DFT results

Crystal  Space group  System  experimental value  Method  Remark  Result
C4Hf3Ti3  P3m1  under 8 GPa pressure  -  DFT-PBEsol  -  density of states within about 0.2 eV of the Fermi energy 0.395 states/eV per atom
O3Y2  C2/m  at the lattice parameters of La2O3  unstrained O3Y2 (Ia-3): highest zone-centre phonon = 592 cm⁻¹ (powder, Raman)  DFT-PBEsol  without LO-TO splitting  highest Γ-point phonon frequency 419 cm⁻¹
AgAs2CuS2  Pmn21  biaxial ε_∥ = -3%, (010) plane  -  DFT-PBE  -  density of states within about 0.4 eV of the Fermi energy 0.079 states/eV per atom; energy relative to the unstrained structure 11.62 meV per atom; average in-plane stress (tensile positive) -2.843 GPa
CuCNSe  R3m  on the lattice of CuCNS  -  DFT-PBEsol  -  lowest zone-centre optic mode frequency (negative when imaginary) 87.55 cm⁻¹; mean high-frequency relative permittivity 5.561; mean long-wavelength refractive index 2.358; birefringence Δn (n_e − n_o) 0.522
AlBNP  P-6m2  -  -  PBE+D3(BJ)  -  lattice parameter a 3.159 Å; c lattice constant 6.924 Å; ρ_calc 2.297 g/cc; nearest-neighbor distance averaged over all atoms 1.824 Å
CrFeCoSi  F-43m  at 5 GPa  -  DFT (LDA)  doubtful  volume 10 Å³ per atom
CdPb3SeTe3  Pmmm  -  -  DFT-PBEsol  -  lattice parameter a 4.413 Å; unit cell dimension b 6.305 Å; c lattice constant 8.784 Å; ρ_calc 8.124 g/cc; nearest-neighbor distance averaged over all atoms 3.058 Å; shortest Pb–X distance (X in the first shell) 3.048 Å
BiI4Li  Imma  biaxial ε_∥ = -0.5%, (001) plane  -  DFT-PBE  doubtful  hole effective mass (harmonic mean over directions) 1.516 m0
Ag5CuSn2  Pmm2  -  -  MACE-MPA-0 (machine-learned potential)  -  volume 19 Å³ per atom
AlBr6Cr  -  nanosheet  -  DFT (LDA)  -  largest local magnetic moment (spin contribution) 3.175 Bohr magnetons
GaMgO4Sc  Imma  -  -  DFT-PBEsol  -  volume 11 Å³ per atom
MnB4  Immm  spins ferromagnetic  -  DFT (LDA)  -  density of states within about 0.4 eV of the Fermi energy 0.226 states/eV per atom; spin polarization near the Fermi level -1.39 %; largest local magnetic moment (spin contribution) 0.498 Bohr magnetons